Calculated properties

MACE-MPA-0+D3(BJ) (machine-learned potential) gives MoSSe (P-3m1) (-4.5% biaxial strain in the (0001) plane, other dimensions held) (remark: without LO-TO splitting) a top optical phonon of 447 cm⁻¹. In the lab, MoSSe (Janus 2H-type monolayer, P3m1) shows a highest zone-centre phonon of 441 cm⁻¹ (monolayer, 298 K, Raman). Tersoff (force field) predicts that ordered Ge<sub>0.9</sub>Si<sub>0.1</sub> (I-4m2) (+2.25% shear strain between [100] and [001]) (remark: without LO-TO splitting) has a top optical phonon of 434 cm⁻¹. PET-OMat-S (machine-learned potential) predicts that NbWSi<sub>4</sub> (C2/m) (remark: without LO-TO splitting) has a top optical phonon of 393 cm⁻¹. DFT (PBEsol) predicts that ordered Ge<sub>0.25</sub>Si<sub>0.75</sub> (P-4m2) (remark: without LO-TO splitting) has a top optical phonon of 486 cm⁻¹. Experiment gives Ge0.25Si0.75 (diamond-type random alloy, Fd-3m) a highest zone-centre phonon of 502 cm⁻¹ (film, 300 K, Raman scattering). MACE-MPA-0 (machine-learned potential) gives Sr<sub>2</sub>TiMoTe<sub>6</sub> (P-3m1) (remark: doubtful: it relaxed to a cell whose proportions differ from the given one's by over 8%; without LO-TO splitting) a top optical phonon of 163 cm⁻¹. DFT (PBEsol) gives TaNb3P4 (C2) (remark: without LO-TO splitting) a top optical phonon of 410 cm⁻¹. DFT (PBEsol) predicts that ordered In<sub>0.5</sub>Al<sub>0.5</sub>Sb (P3m1) (-0.75% uniaxial strain along [11-20]) (remark: without LO-TO splitting) has a top optical phonon of 306 cm⁻¹. DFT (PBE) gives W<sub>2</sub>IrPt (Pmm2) (remark: without LO-TO splitting) a top optical phonon of 184 cm⁻¹. PET-OMAD-S (machine-learned potential) gives In<sub>2</sub>GaSb<sub>3</sub> (Imm2) (remark: without LO-TO splitting) a top optical phonon of 201 cm⁻¹. AM05 predicts that rutile titanium dioxide (P4<sub>2</sub>/mnm) (-0.5% biaxial strain in the (001) plane) (remark: without LO-TO splitting) has a top optical phonon of 798 cm⁻¹. In experiments on unstrained TiO2 (rutile, P42/mnm), the highest zone-centre phonon is 24.78 THz (B2g mode, Raman scattering). MACE-MPA-0 (machine-learned potential) gives CoCu<sub>3</sub> (P-6m2) (remark: without LO-TO splitting) a top optical phonon of 237 cm⁻¹. Stillinger-Weber (force field) gives Cd<sub>2</sub>HgZn<sub>3</sub>Te<sub>6</sub> (P3m1) (remark: without LO-TO splitting) a top optical phonon of 269 cm⁻¹.